Simulation summary

rhombohedral CMgSeSn (space group R3m, no. 160) was studied in HSE06, where its calculated bandgap equals 0.19 eV.
InVTe4 (space group P-6m2) (spins ferromagnetic) was studied in r²SCAN+rVV10, where its calculated bandgap equals 0.00 eV.
orthorhombic Al3As2Ga3P4 (space group Pmm2, no. 25) was studied in r2SCAN, where its calculated bandgap equals 1.70 eV.
Within PBE+D3, orthorhombic C2Ge2Si3Sn (space group Pmm2, no. 25) (-2.4% (100) biaxial strain) is found to have a calculated bandgap of 0.00 eV.
Within PBE, orthorhombic AgCuS (space group Pnma, no. 62) (uniaxially strained by +1% along [010]) is found to have a calculated bandgap of 0.64 eV. Experimentally, unstrained AgCuS (room-temperature orthorhombic (beta), Cmc21) has a band gap of 1.25 eV (powder, 300 K, diffuse reflectance).
Within GW (G0W0@PBE), tetragonal KNbO3 is found to have a calculated bandgap of 2.69 eV.
BaCa2PbO (space group P4/mmm) was studied in HSE06, where its calculated bandgap equals 0.00 eV.
monoclinic Cd5Se6Zn (space group C2/m, no. 12) was studied in PBE, where its calculated bandgap equals 0.16 eV.
orthorhombic N3Nb2Ta (space group Immm, no. 71) (at p = 4 GPa) was studied in r2SCAN, where its calculated bandgap equals 0.00 eV.
Within PBE, rhombohedral Li2OsS6Ta (space group R3, no. 146) is found to have a calculated bandgap of 0.00 eV.
cubic Ca2HfO6Zr (space group Fm-3m, no. 225) was studied in HSE06@PBE, where its calculated bandgap equals 5.39 eV.
Within rev-vdW-DF2, PbSnSe2 (space group P4mm) (remark: doubtful: the gap is so narrow that the bands may be crossed or inverted) is found to have a calculated bandgap of 0.10 eV.